DFT results

Within rev-vdW-DF2, Re4S3Se5 (space group P3m1) is found to have a density of electronic states g(E) within roughly 0.4 eV on either side of the Fermi level of 0.741 states/eV per atom. PbSnF$_2$Cl$_2$ (space group P4mm) was studied in PET-MAD-S 1.6 (machine-learned potential), where its heat of formation equals -1.91 eV/atom. Li$_6$MnV$_2$F$_{18}$ (space group P1) was studied in PBE+U, where its largest single-site spin moment (m$_{max}$) equals 2.970 μ_B. Within PET-OMat-S (machine-learned potential), In$_4$AlN$_3$P$_2$ (space group R3m) is found to have a lowest zone-center optical phonon frequency (negative if imaginary) of 39.91 cm^-1. FeNbO$_4$ (ferric niobate) (space group I$\bar{4}$m2) was studied in TPSS (remark: not the ground state), where its largest single-site spin moment (m$_{max}$) equals 4.055 μ_B. Hf3Zr (space group Pmm2) (-2.4% biaxial strain in the (010) plane) was studied in PET-OMat-S (machine-learned potential) (remark: without LO-TO splitting), where its highest phonon wavenumber at q = 0 (without LO–TO splitting) equals 154 cm^-1. ordered In$_{0.4}$Ga$_{0.4}$Al$_{0.2}$As (space group R3m) (+1% uniaxial strain along [1-100]) was studied in PBE, where its E$_{strain}$ equals 0.632 meV per atom and its uniaxial stress σ (positive in tension) equals 0.824 GPa. Co$_2$ZrSi$_6$ (space group P$\bar{3}$m1) (+2% biaxial strain in the (11-20) plane) was studied in PET-OMAD-S (machine-learned potential), where its atomic volume equals 14.7 Å3/atom. ordered HgS$_{0.5}$Se$_{0.5}$ (space group P$\bar{4}$m2) (+1% biaxial strain in the (001) plane) was studied in PBE, where its lowest zone-center optical phonon frequency (negative if imaginary) equals 22.32 cm^-1. When NbB2 (P6/mmm) is measured, the Young's modulus is 637 GPa (298 K). AlB2-type NbB2 (space group P6/mmm) was studied in PBEsol, where its density of electronic states g(E) within roughly 0.2 eV on either side of the Fermi level equals 0.326 states/eV per atom, its Fermi velocity averaged over the Fermi surface equals 8.357 10⁵ m/s, its modulus of rigidity (Hill average) equals 217.5 GPa, its Young's modulus (Voigt–Reuss–Hill average) equals 526.5 GPa, its elastic modulus C$_{11}$ equals 614.6 GPa and its elastic modulus C$_{12}$ equals 130.6 GPa. In experiments on unstrained RbBr (NaCl type, Fm-3m), the static permittivity is 4.86. Within LDA, RbBr (rubidium bromide) (space group Pm$\bar{3}$m) (-2% biaxial strain in the (001) plane) is found to have a static dielectric constant of 6.4. Within HSE06, CsBa2AsBr2 (space group P-6m2) (-1.5% biaxial strain in the (0001) plane) is found to have a calculated direct gap E$_g$,dir of 1.483 eV. Within PET-OMat-S (machine-learned potential), NiW (space group R$\bar{3}$m) is found to have a lowest zone-center optical phonon frequency (negative if imaginary) of 103.8 cm^-1. In the lab, PtSe2 (P-3m1) shows a volume of 20.18 Å³/atom (diffraction). Within r2SCAN+D3(BJ), 1T-PtSe2 (space group P-3m1) (remark: doubtful: it relaxed to a cell whose proportions differ from the given one's by over 8%) is found to have an atomic volume of 21.0 Å3/atom. InGaAlP$_3$ (space group P3m1) was studied in PBE, where its polycrystalline transverse sound velocity equals 3.341 km/s and its Debye temperature derived from elastic moduli equals 390.6 K. Within PBE+U, CuNiMnO$_4$ (space group Cmcm) is found to have an atomic volume of 11.0 Å3/atom.